crystal & symmetry & system & expt. & functional & V/N [Å³ per atom] \\
\hline
Ti4CrC3 & Pbcm & - & - & r²SCAN & 12 \\
LuYVMnC$_{3}$ & Cm & - & - & r²SCAN & 14 \\
Ag$_7$AlF$_{27}$Fe$_3$Mg$_7$O$_3$ & No. 143 & - & - & r²SCAN & 12 \\
wurtzite MgS & - & - & MgS (Fm-3m): volume 17.61 Å³/atom (diffraction) & r²SCAN & 23 \\
B7C6N7 & R3m & - & - & r²SCAN & 6 \\
Li$_8$Mn$_3$O$_{15}$Si$_4$ & No. 8 & - & - & HSE & 11 \\
PtSb$_3$Zr$_2$ & No. 115 & - & - & r2SCAN+rVV10 & 22 \\
Mg2MoO4 & P4122 & - & - & r2SCAN+U & 11 \\
Zr4CoPd4Sn4 & P-43m & - & - & r2SCAN+rVV10 & 20 \\
O$_6$SiW$_2$ & No. 1 & non-spin-polarized & - & r²SCAN & 12 \\
GdHfLiO$_4$ & No. 62 & - & - & r²SCAN & 13 \\
Ge$_3$Sr$_2$ & No. 12 & - & - & r²SCAN & 29 \\
Cl$_{12}$OsTe$_2$ & No. 2 & - & - & r2SCAN+rVV10 & 27 \\
LiPtSn & No. 194 & - & - & r²SCAN & 17 \\
AuGaTi$_2$ & No. 63 & - & - & r²SCAN & 16 \\
AuSe$_4$Ti & No. 12 & non-spin-polarized & - & r2SCAN+rVV10 & 22 \\